| crystal | space group | system | method | V/N [Å³/atom] | experimental value |
|---|---|---|---|---|---|
| InAlBP3 | Pmn21 | - | DFT (PBEsol) | 18.4 | - |
| Sr4Sc4In3Ga | #107 | under uniaxial strain of +2% in the [110] direction | DFT (PBEsol) | 30.6 | - |
| In2Si2O7 | #14 | - | DFT (PBEsol) | 11.9 | In2Si2O7 (C2/m): volume 11.89 Å³/atom (300 K, diffraction) |
| Mg2HfO4 | #12 | - | DFT (r2SCAN) | 12.6 | - |
| ordered Hf0.5Ti0.5Ru | #225 | (001) biaxial strain, ε = +1.2% | DFT (PBEsol) | 15.6 | - |
| zinc-blende GeC | - | - | DFT-LDA | 11.7 | - |
| orthorhombic LaScO3 | #62 | under uniaxial strain of +1.2% in the [010] direction | r²SCAN+D3(BJ)-ATM | 13.3 | unstrained LaScO3 (Pnma): volume 13.31 Å³/atom (diffraction) |
| Sc2AuCuGe2 | #156 | - | AM05 | 17.1 | - |
| CaPbTe2 | P4/mmm | - | DFT (r2SCAN) | 33.9 | - |
| Nb | #227 | - | OFR2 | 18.4 | Nb (Im-3m): volume 18.07 Å³/atom (diffraction) |
| gamma-P3N5 | - | under uniaxial strain of -2% in the [100] direction | DFT (r2SCAN) | 9.1 | unstrained P3N5 (Imm2): volume 9.25 Å³/atom (diffraction) |
| Fe8Ga2AlZn | P-1 | - | r²SCAN+rVV10 | 12.1 | - |
| AgCuInGaTe4 | #82 | - | DFT-LDA | 28.8 | - |
| InAl2Ga2PAs4 | #8 | - | PBEsol0 | 22.8 | - |
| BaEu4Ca | P4/mmm | - | SevenNet-0 (machine-learned potential) | 46.9 | - |
| Cs3RbNi2O4 | #38 | - | r²SCAN+rVV10 | 24.7 | - |